First-principles data

Cu2MgSc in P6_3/mmc by DFT (PBEsol) -> N(E) within ~0.2 eV of E_F 0.748 states/eV per atom, modulus of rigidity (Hill average) 35.87 GPa, E_VRH 94.71 GPa, C11 133.1 GPa, C12 68.54 GPa, C13 55.84 GPa
wurtzite beryllium selenide in P6_3mc by rev-vdW-DF2 -> ΔE relative to the ZB phase 7.42 meV/atom
FrHPd in Cmcm by BEEF-vdW (remark: doubtful) -> hole eff. mass (directional harmonic avg.) 1.833 m0
epsilon-FeSi-type nickel monosilicide, +2.4% uniaxial strain parallel to [001] by HSE06 hybrid DFT (remark: without LO-TO splitting) -> highest Γ-point phonon frequency 392 cm-1; vs measured: NiSi (Pnma): highest zone-centre phonon = 398 cm⁻¹ (film, Raman scattering at room temperature)
AlAuScZn in F-43m by PBEsol+SOC -> N(E) within ~0.2 eV of E_F 0.304 states/eV per atom, Fermi velocity averaged over the Fermi surface 7.711 10⁵ m/s, modulus of rigidity (Hill average) 35.83 GPa, E_VRH 97.34 GPa, C11 137.2 GPa, C12 103.4 GPa
LiYAuGa in F-43m by DFT (PBEsol) -> lowest zone-centre optic mode frequency (negative when imaginary) 124.5 cm-1, birefringence (n_e − n_o) 0.000
WCl3 in R-3c by DFT-LDA (remark: doubtful: a missing or small moment may come from starting with too little spin, or none) -> computed band gap 0.00 eV
AgBrCl3Na3 in Pm-3m by HSE06+BSE -> binding energy of the first direct exciton 1.266 eV, lowest dipole-allowed exciton energy 4.409 eV, n at 589 nm including e–h interaction 1.855
Ti2TaMoNb2C6 in C2, -0.5% biaxial strain in the (001) plane by r2SCAN meta-GGA -> lattice constant a 5.368 Å, lattice parameter b 9.306 Å, lattice parameter c 5.408 Å, calculated density 8.212 g/cm^3, mean NN distance 2.179 Å, minimum distance from Ti to its nearest neighbors 2.168 Å
Co2CuNi3 in P4/mmm by EAM (force field) -> volume per atom 11.1 Å³/atom
In2N4ScY in P2/m, biaxial ε_∥ = +1.2%, (001) plane by r2SCAN meta-GGA -> total energy per atom referenced to zero strain 4.362 meV/atom, half-trace of the in-plane stress tensor (compression negative) 4.739 GPa
HgLi2SiTe4 in I-42m by WC -> computed direct band gap 0.920 eV
ordered Ga0.8Al0.2Sb in Imm2 by HSE06 hybrid DFT -> computed band gap 0.99 eV; vs measured: Ga0.8Al0.2Sb (alloy, F-43m): band gap = 0.94 eV (300 K, cast ingot, p-type 8.6e17 to 2.8e18 cm-3, optical)
MgRu2W in P4/mmm by HSE06 hybrid DFT (remark: doubtful: it includes the strain energy of another functional's geometry) -> enthalpy of formation -0.21 eV/atom
Rh3Sn in I4/mmm, biaxial ε_∥ = -1%, (100) plane by SevenNet-l3i5 (machine-learned potential) -> total energy per atom referenced to zero strain 1.349 meV/atom, half-trace of the in-plane stress tensor (compression negative) -1.430 GPa
Hf2PtSe8Sn in P2/m, +2.4% uniaxial strain parallel to [100] by rVV10 -> N(E) within ~0.4 eV of E_F 0.285 states/eV per atom, total energy per atom referenced to zero strain 3.036 meV/atom, axial stress under uniaxial loading (tensile positive) 1.676 GPa
Ag2As2CsK3 in Pm by r2SCAN meta-GGA -> computed band gap 1.31 eV
LuP2Ti2Zr in I4mm, biaxial ε_∥ = +0.75%, (001) plane by DFT (PBEsol) -> lowest zone-centre optic mode frequency (negative when imaginary) 125.6 cm-1
BeCuSn2As4 in I-42m by MACE-MPA-0 (machine-learned potential) -> lowest zone-centre optic mode frequency (negative when imaginary) 72.37 cm-1
CoGaTi2 in F-43m by PBEsol+SOC -> N(E) within ~0.2 eV of E_F 0.904 states/eV per atom, maximum local spin moment 1.098 μ_B, maximum absolute local orbital moment 0.022 μ_B
BaAs2 in C2/c by r2SCAN meta-GGA -> computed band gap 0.00 eV
Ag3K2NaSb2 in R-3m by PET-OMat-S+D3(BJ) (machine-learned potential) -> enthalpy of formation -0.22 eV/atom
BeFH in I2_12_12_1, biaxial ε_∥ = -3%, (100) plane by MS1 -> total energy per atom referenced to zero strain 5.374 meV/atom, half-trace of the in-plane stress tensor (compression negative) -2.175 GPa
Ni5Ti in Cmmm by SCAN -> N(E) within ~0.2 eV of E_F 1.039 states/eV per atom